{"formula": "Rb2NaMnH6 (rubidium sodium manganese hydride)", "sg": "No. 164", "xc": "r2SCAN meta-GGA", "net magnetic moment [μB per atom]": 0.20}
{"formula": "Fe-Co-Rh compound Fe5CoRh2", "sg": "No. 139", "case": "under biaxial strain of -2.25% in the (001) plane", "xc": "GGA-PBEsol", "net magnetic moment [μB per atom]": 2.20}
{"formula": "Mn2C (manganese carbide)", "sg": "No. 58", "case": "↑↑↓↓ spin order", "xc": "DFT-LDA", "net magnetic moment [μB per atom]": 0.00}
{"formula": "Cr5Ga2C3 (chromium gallium carbide)", "sg": "No. 166", "xc": "GGA-PBEsol", "net magnetic moment [μB per atom]": 0.09}
{"formula": "PuSe2", "sg": "P4/nmm", "xc": "DFT-LDA", "net magnetic moment [μB per atom]": 1.64}
{"formula": "Sc2Co3Ir3B4", "sg": "P6/mmm", "case": "+3.38% shear strain between [1-100] and [0001]", "xc": "r2SCAN meta-GGA", "net magnetic moment [μB per atom]": 0.15}
{"formula": "MnPd5", "sg": "Cmmm", "xc": "GGA-PBEsol", "net magnetic moment [μB per atom]": 0.81}
{"formula": "KNp2Te6 (potassium neptunium telluride)", "sg": "No. 71", "case": "under biaxial strain of +3% in the (001) plane", "xc": "r2SCAN+SOC", "remark": "doubtful: the k-mesh, or the interpolation on it, may be too coarse", "net magnetic moment [μB per atom]": 0.71}
{"formula": "LaCoGe (lanthanum cobalt germanide)", "sg": "No. 129", "case": "(100)-layered antiferromagnetic order", "xc": "vdW-DF-cx", "net magnetic moment [μB per atom]": 0.00}
{"formula": "CaFe2B2 (calcium iron boride)", "sg": "No. 139", "xc": "HSE06 hybrid DFT", "net magnetic moment [μB per atom]": 0.00}
{"formula": "MoRuIrO6 (molybdenum ruthenium iridium oxide)", "sg": "No. 164", "case": "at p = 4 GPa", "xc": "GGA-PBEsol", "net magnetic moment [μB per atom]": 0.20}
{"formula": "Ti-Ta-Fe-Ir compound TiTaFeIr", "sg": "No. 216", "xc": "DFT-LDA", "net magnetic moment [μB per atom]": 0.36}
{"formula": "Fe-Pt-Zn-Ni compound Fe5PtZnNi3", "sg": "No. 99", "xc": "GGA-PBEsol", "net magnetic moment [μB per atom]": 1.48}
{"formula": "Fe2AlB2", "sg": "Cmmm", "case": "+1.8% shear strain between [100] and [001]", "experiment": "unstrained Fe2AlB2 (Cmmm): saturation moment per atom = 0.48 μB (2 K, saturation magnetisation)", "xc": "GGA-PBEsol", "net magnetic moment [μB per atom]": 0.47}
{"formula": "UAgSb2 (uranium silver antimonide)", "sg": "No. 129", "xc": "r2SCAN meta-GGA", "net magnetic moment [μB per atom]": 0.69}
{"formula": "Y-Mn-Rh compound Y2Mn5Rh3", "sg": "No. 36", "xc": "GGA-PBE", "net magnetic moment [μB per atom]": 0.31}
{"formula": "LaVMnP2 (lanthanum vanadium manganese phosphide)", "sg": "No. 119", "xc": "rVV10", "remark": "doubtful", "net magnetic moment [μB per atom]": 0.25}
{"formula": "Mn6S4SeTe", "sg": "No. 8", "case": "+1.5% [001] uniaxial strain, lateral dimensions fixed", "xc": "r2SCAN meta-GGA", "remark": "not the ground state", "net magnetic moment [μB per atom]": 2.50}
{"formula": "CoPtAs", "sg": "F-43m", "xc": "r2SCAN meta-GGA", "net magnetic moment [μB per atom]": 0.34}
{"formula": "Mn-Co-Al compound Mn2Co2Al7", "sg": "No. 12", "case": "under biaxial strain of -2% in the (001) plane", "xc": "r2SCAN meta-GGA", "net magnetic moment [μB per atom]": 0.58}
{"formula": "Mn-Rh-In compound MnRh2In", "sg": "No. 123", "xc": "AM05", "net magnetic moment [μB per atom]": 1.10}
{"formula": "BaTi2GaO6 (barium titanium gallium oxide)", "sg": "No. 8", "xc": "MS-PBEl", "net magnetic moment [μB per atom]": 0.10}
{"formula": "EuLi4P3", "sg": "P4/mmm", "xc": "r2SCAN meta-GGA", "net magnetic moment [μB per atom]": 0.81}
{"formula": "Sc4CoAg3", "sg": "P4/mmm", "case": "+3.6% uniaxial strain along [001], other dimensions held", "xc": "r2SCAN meta-GGA", "net magnetic moment [μB per atom]": 0.07}
{"formula": "Ni-Co-Cu-In compound Ni2CoCuIn2", "sg": "No. 156", "case": "under biaxial strain of +3% in the (0001) plane", "xc": "GGA-PBEsol", "net magnetic moment [μB per atom]": 0.14}
{"formula": "Mg2IrO4", "sg": "P2/m", "xc": "optB88-vdW", "net magnetic moment [μB per atom]": 0.09}
{"formula": "MgLa3Ce3Sn", "sg": "P-4m2", "xc": "GGA-PBEsol", "net magnetic moment [μB per atom]": 0.30}
{"formula": "Fe5Pt2PdNi2", "sg": "P4/mmm", "case": "+2.4% biaxial strain in the (100) plane, other dimensions held", "xc": "GGA-PBEsol", "net magnetic moment [μB per atom]": 1.64}
{"formula": "Cr-Pd-Ag compound CrPd2Ag", "sg": "No. 123", "case": "at p = 16 GPa", "xc": "HSE06 hybrid DFT", "net magnetic moment [μB per atom]": 0.94}
{"formula": "Mn3Ge (manganese germanide)", "sg": "No. 221", "case": "uniaxially strained by +1.5% along [001]", "experiment": "unstrained Mn3Ge (D0_22, I4/mmm): saturation moment per atom = 0.23 μB (298 K, composition Mn3.4Ge)", "xc": "DFT-LDA", "net magnetic moment [μB per atom]": 1.18}
{"formula": "NdOBiS2", "sg": "No. 129", "xc": "HSE06+D3(BJ)", "net magnetic moment [μB per atom]": 0.60}
{"formula": "Ta-Ru-Co-Al compound TaRuCoAl", "sg": "No. 47", "case": "same cell size and shape as TaRuCoCu", "xc": "AM05", "net magnetic moment [μB per atom]": 0.00}